| crystal | space group | system | functional | calculated electronic band gap [eV] | measured |
|---|---|---|---|---|---|
| hexagonal S2W | P63/mmc, #194 | -2.4% isotropic strain within the (0001) plane | HSE06 hybrid DFT | 1.42 | unstrained S2W (P63/mmc): band gap = 1.38 eV |